Na2NiRhO6 (C2/c) by r2SCAN+U => ΔH_f -1.10 eV/atom
ordered Cs0.5Li1.5HgS2 (Cmme) by r2SCAN+rVV10 => ΔH_f -1.00 eV/atom
Rb3GaP2 (Immm) by r2SCAN => cell volume per atom 35.7 Å^3/atom [measured: Rb3GaP2 (Pbca): volume = 34.77 Å³/atom (diffraction)]
Lu4Ir7Ge4Si2 (I4/mmm) by PBE => ΔH_f -0.90 eV/atom
W2FeNiSi2 (Cmcm) by r2SCAN => density ρ 12.24 g cm⁻³, cohesive energy of the solid 6.07 eV/atom, total DOS at the Fermi energy 0.54 per eV per atom
NaPtBi (P4/nmm) by r2SCAN => ΔH_f -0.30 eV/atom
Ca (I4/mmm) by r2SCAN => net magnetization 0.00 μB/atom
ScNiSi3 (Cmmm) by PBE => shear modulus μ 79 GPa, elastic modulus 196 GPa